DFT results

[r2SCAN+rVV10 on r2SCAN geometries] In atom inserted into amorphous Si4O5N2, q = +1, mean over supercells (remark: not checked against measurements; a learned potential made the glass): barrier to migrate 10 Å from its lowest site = 2.14 eV
[detailed balance with unit sticking on r2SCAN+rVV10//rev-vdW-DF2] Rh(C2H4)2Cp adsorbed on Rh(211) (remark: the same calculation in rev-vdW-DF2 missed its lab check on binding energies; some starts fell apart, so it may be short-lived; the slab's lower magnetic state isn't used): log10 of the desorption rate constant in s⁻¹ (200 °C) = -18.5, log10 of the desorption rate constant in s⁻¹ (300 °C) = -12.0, log10 of the desorption rate constant in s⁻¹ (400 °C) = -7.4
[rev-vdW-DF2] Mo(110) with adsorbed HCl and no other surface species or termination layer, non-dissociative adsorption, θ = 0.89 nm⁻² (remark: at best metastable, as a reacted form is lower in r2SCAN+rVV10): shortest bond from adsorbate Cl to surface Mo = 2.68 Å
[r2SCAN+rVV10] hydroxylated monoclinic HfO2(-111), with 2.3 terminal OH and 2.3 bridging OH per nm², O atom (in C2F3O2; bonded to C, and to Hf of the surface; one of 2 alike) of reacted CF3COOH (split into C2F3O2 (on Hf) and H (on O)), coverage 0.76 per nm² (remark: other products may be lower): bond length O-C = 1.26 Å, bond length O-Hf (to the surface) = 2.20 Å, height above the adsorbate-free surface's top heavy atom = 0.1 Å
[RPBE on r2SCAN+rVV10 geometries] one Y atom on a free-standing 1H-WS2 monolayer with an S tetravacancy, two adjacent sites vacant in both the top and bottom faces (remark: the same calculation in r2SCAN+rVV10 missed its lab check; a lower state that displaces an atom of the sheet isn't counted): binding energy (at its deepest site, against the free atom, positive if bound) = 4.47 eV, energy relative to an adatom on the pristine sheet (at its deepest site) = -3.23 eV
[DD-r2SCAN + one-dimensional multiphonon theory with HSE06 coupling] InGaZnO4 (P2/m), complex formed by a vacant Ga site and H in an interstitial position (Va_{Ga}–H_{i}), cation-ordered structure, total magnetic moment 1 μB for q = +1 and 0 μB for q = 0 (remark: one charge is never the lowest (negative U); the carrier changes its orbital on the way; other routes probably dominate; such values missed their lab check badly, and real capture can be far faster): direct multiphonon capture cross-section at 300 K (electron capture at charge +1) = 1.9e-18 cm²
[r2SCAN+rVV10] OH-terminated amorphous Al2O3 (7.2 OH nm⁻²), reaction TiCl4 → TiCl3* + Cl*, surface cell area 1.11 nm² (remark: not checked against measurements; one patch of a glass that a learned potential made; other bonds change too; the slab has a lower form): reaction energy (from the separated reactants to the adsorbed products) = -1.34 eV
[RPBE] RuAl (Pm-3m), CsCl type structure: volume = 14 Å³/atom; vs experiment: volume = 13.39 Å³/atom (diffraction)
[binary-encounter-Bethe (BEB) theory on Hartree-Fock orbitals with an ωB97M-V threshold] gaseous MoF(OH), name: fluoro(hydroxo)molybdenum (remark: not checked against measurements; Hartree-Fock's electronic state may differ from DFT's): total electron-impact ionization cross section at 10 eV = 0.184 Å², total electron-impact ionization cross section at 12 eV = 0.454 Å², total electron-impact ionization cross section at 15 eV = 1.09 Å², total electron-impact ionization cross section at 20 eV = 2.50 Å², total electron-impact ionization cross section at 30 eV = 4.68 Å², total electron-impact ionization cross section at 50 eV = 6.58 Å²
[PBE0-D3(BJ)/SMD//B3LYP-D4] cleavage of the Zr–O bond by H2O2 (O–O bond retained) in water for the Zr(OH)3-OZr(OH)3 cluster model of ZrO2, 3 extra explicit H2O, [etchant] = 1 M, incoming ligand coordinates to the metal first (remark: this method missed its lab check; the metal has fewer neighbors than in many solids, so may react far more easily than its film; the metal may hold too few waters; ωB97M-V's barriers on metals are below measured ones; forms with a further bridge, which can be much lower, were left out): Gibbs energy barrier at 25 °C (largest rise from the reactants or any minimum reached first) = 60.9 kJ/mol, log10 of the Eyring rate per bond in s⁻¹ (25 °C, 1 mol/L of etchant) = 2.1
[HSE06 on r2SCAN+rVV10 geometries] wurtzite AlN alloyed with Ca and Ti at 8.33% and 8.33% of the cation sites, respectively, (0001) thin film under +3% biaxial strain, one quasirandom Al40Ca4Ti4N48 supercell (remark: this method missed its lab check): calculated band gap (counting any defect levels) = 2.9 eV
[rev-vdW-DF2] Al cluster with 5 atoms on a free-standing MoS2 single layer containing V_S at one in 16 top S sites, putative global minimum, unreacted with the surface (remark: the same calculation in r2SCAN+rVV10 missed its lab check; each separated part has a vacancy of its own; the flat form isn't level): binding energy per atom against isolated adatoms (positive if bound) = 0.07 eV, energy to detach one atom as an isolated adatom = -0.40 eV, energy to split into adsorbed clusters of 3 and 2 atoms = -0.80 eV
[PBEsol ΔSCF on HSE06 geometries] SiO2 on the polar planes of GaN, O atom (bonded to 2 Si at 1.63 Å with an angle of 130°; 5.0 Å from the defect's centre; 4.4 Å into the amorphous SiO2 from the interface at the Ga face (0001) of GaN) at an O vacancy (charge 0; 3.6 Å into the amorphous SiO2 from the interface at the Ga face (0001) of GaN) in a stack (remark: atoms' shifts narrowly missed their lab check; one small model of the interface): core-level O 1s binding-energy shift (relative to the same atom without the defect) = -0.09 eV, initial-state part of the O 1s shift (relative to the same atom without the defect) = -0.06 eV, final-state (screening) part of the O 1s shift (relative to the same atom without the defect) = -0.03 eV
[DFT (LDA)] wurtzite Al0.75Sc0.25N doped with 16.7% In on the cation sites, zero stress, one Al28Sc12In8N48 SQS supercell, coherent switching path through the planar layered-hexagonal structure (remark: not checked against measurements): switching barrier = 138.9 meV per formula unit, energy of the reversed state relative to the start, with the dopants left in place = 2.7 meV per formula unit, spontaneous polarization (half the charge switched along c) = 117.3 μC/cm²
[ωB97M-V//ωB97X-D3(BJ)] gaseous GeH2, name: germylene: change in the cation's energy on relaxing from the neutral's geometry (the cation is in loosely held pieces) = -0.69 eV, change in the anion's energy on relaxing from the neutral's geometry = -0.01 eV
[harmonic transition-state theory on r2SCAN+rVV10//rev-vdW-DF2] the reaction SiH2F2* → SiHF2* + H* on Si-terminated CoSi2(111) (remark: the same calculation in rev-vdW-DF2 missed its lab check on barriers; the saddle is mainly another motion than the bond's breaking): log10 of the forward rate constant in s⁻¹ (200 °C) = 9.4, log10 of the forward rate constant in s⁻¹ (300 °C) = 9.8, log10 of the forward rate constant in s⁻¹ (400 °C) = 10.1, log10 of the backward rate constant in s⁻¹ (300 °C, per site at unit coverages) = -0.2, log10 of the reaction probability per collision from the gas (300 °C) = -3.5
[rev-vdW-DF2] AlH2(N(CH3)2) adsorbed on Al-terminated γ-TiAl(110): zero-point energy change on adsorption = 0.04 eV, net Bader charge on the adsorbate = -0.99 e, work function change on adsorption (one adsorbate per 1.37 nm²) = -0.13 eV, highest harmonic wavenumber of the adsorbate = 2991 cm-1
[CCSD(T)//ωB97X-D3(BJ)] the gas-phase ion-pair formation e⁻ + GeMeF2 → GeMeF⁺ + F⁻ + e⁻ (remark: not checked against measurements): thermochemical threshold energy at 0 K = 9.63 eV
[DFT-r2SCAN] single F-for-O substitution in an amorphous oxide with cation composition In:Ga:Zn = 1:2:1, mean over sites, EF = Ec, versus ½F2 and ½O2 (remark: a learned potential made the glass; not checked against measurements; some of its traps are shallow in r2SCAN, and may ionise in a larger cell): formation energy (charge -1) = 0.46 eV
[ωB97M-V//ωB97X-D3(BJ)] gas-phase dissociative ionization e⁻ + BMe2(OEt) → BMe2 + OEt⁺ (rearranged) + 2 e⁻ (remark: not checked against measurements): thermochemical threshold energy at 0 K = 12.11 eV
[rev-vdW-DF2//r2SCAN+rVV10] dried amorphous SiO2, with strained, exposed Si and 1.4 free OH per nm², reaction HfCl4 → HfCl3* + Cl*, 1.45 nm² cell (remark: r2SCAN+rVV10 missed its lab check on barriers; one patch of a glass that a learned potential made; other bonds change too; the slab has a lower form): activation barrier (from the adsorbed state) = 1.01 eV, transition-state energy (relative to the separated reactants) = 0.01 eV, largest barrier from a minimum on the path itself = 1.37 eV
[r2SCAN-D4//ωB97X-D3(BJ)] gas-phase dissociative electron attachment e⁻ + Ru(allyl)(CO)2 → Ru(CO)2⁻ + allyl (remark: not checked against measurements): thermochemical threshold energy at 0 K = 1.53 eV
[ωB97M-V/SMD//B3LYP-D4] the aqueous cleavage of the Zr-O bond of Zr(OH)3-OZr(OH)3 (a cluster model of ZrO2) by H2SO4, 3 further explicit waters, etchant at 1 mol/L, its parts already together, a path on which the metal first binds the new group (remark: this method missed its lab check; the metal has fewer neighbors than in many solids, so may react far more easily than its film; the metal may hold too few waters; ωB97M-V's barriers on metals are below measured ones; forms with a further bridge, which can be much lower, were left out): gas-phase electronic part of the Gibbs energy barrier at 25 °C = 89.4 kJ/mol, continuum solvation part of the Gibbs energy barrier at 25 °C = -33.1 kJ/mol, zero-point part of the Gibbs energy barrier at 25 °C = -4.9 kJ/mol, thermal enthalpy part of the Gibbs energy barrier at 25 °C = 0.3 kJ/mol, entropic (-TΔS) part of the Gibbs energy barrier at 25 °C = -0.7 kJ/mol
[DFT-PBEsol] Pt2Si3 (P6_3/mmc), r2SCAN-relaxed structure: ballistic conductance per area (across the (0001) plane) = 0.493 ×10¹⁵ S/m², ballistic conductance per area (across the (10-10) plane) = 0.624 ×10¹⁵ S/m², ballistic conductance per area (across the (11-20) plane) = 0.623 ×10¹⁵ S/m², ballistic conductance per area (across the (10-11) plane) = 0.613 ×10¹⁵ S/m²
[RPBE//r2SCAN+rVV10] Re(0001) with 5.7 Cl per nm² on its terrace, etch step *ReCl2 + *Cl → ReCl3(g) (the Re is an adatom, and takes Cl from the terrace), 1.05 nm² cell (remark: not checked against measurements): activation barrier = 0.95 eV, reverse barrier (from the adsorbed products) = 0.51 eV
[PBE0-D3(BJ)] gas-phase reaction Ir(Me-amd)(cod) → Ir(Me-amd) + cod, Me-amd: N,N'-dimethylacetamidinato, cod: 1,5-cyclooctadiene (remark: not checked against measurements): bond dissociation enthalpy at 298 K = 485.2 kJ/mol, reaction entropy at 298 K and 1 bar = 215 J/(mol K)
[ωB97M-V/SMD//B3LYP-D4] aqueous cleavage of the Hf-N bond of Hf(NH2)3-NHHf(NH2)3 (a cluster model of a nitrogen-rich nitride of Hf) by acid hydrolysis with H3O⁺, 1 M etchant, +3 explicit H2O, hydrolytic cleavage (remark: this method missed its lab check; includes the metal's uptake of water; the metal may hold too few waters; forms with a further bridge, which can be much lower, were left out): Gibbs energy of the reactant complex relative to the separated reactants (25 °C) = -483.7 kJ/mol, Gibbs energy of the transition state relative to the separated reactants (Hf-N breaks, 25 °C) = -447.7 kJ/mol, Gibbs energy of the product complex relative to the separated reactants (25 °C) = -458.9 kJ/mol
[ωB97M-V//ωB97X-D3(BJ)] gas-phase electron-impact dissociative ionization W(OH)4 + e⁻ → OH⁺ + W(OH)3 + 2e⁻ (remark: not checked against measurements; a ground state's spin is unsure): thermochemical threshold energy at 0 K = 17.42 eV
[optB88-vdW//rev-vdW-DF2] Ta(HF)(NH)F4 adsorbate on an ε-TaN(10-11) slab with N termination (remark: the same calculation in rev-vdW-DF2 missed its lab check; a bond is so stretched that an adsorbate may be little more than its pieces; some starts fell apart, so it may be short-lived): formation energy (against Ta(s), HF(g), NH3(g) and H2(g)) = -9.37 eV
[DFT-r2SCAN] amorphous indium gallium oxide with an atomic In:Ga ratio of 1:1, O atom (bonded to 3 Ga; 2.96 Å from the defect) at an O vacancy holding two H (charge 0; as two H on metals; the missing O was bonded to 1 In and 2 Ga; nearest metals Ga at 1.9 Å, Ga at 2.0 Å, In at 2.2 Å, In at 3.2 Å and Ga at 3.2 Å) (remark: such values missed their lab check; a learned potential made the glass): quadrupole coupling C_Q of ¹⁷O = 5.52 MHz, field-gradient asymmetry η = 0.56
[r2SCAN+rVV10//rev-vdW-DF2] CH2CH(CH2)O(ads) → CH2CH(CH)O(ads) + H(ads) on the Ir(211) surface (remark: not checked against measurements): reaction energy (each species adsorbed separately) = -0.69 eV
[rev-vdW-DF2] Cu_Sn point defect in suspended monolayer 1T-SnS2 (remark: not checked against measurements): formation energy when neutral (from fcc Cu and α-Sn) = 2.39 eV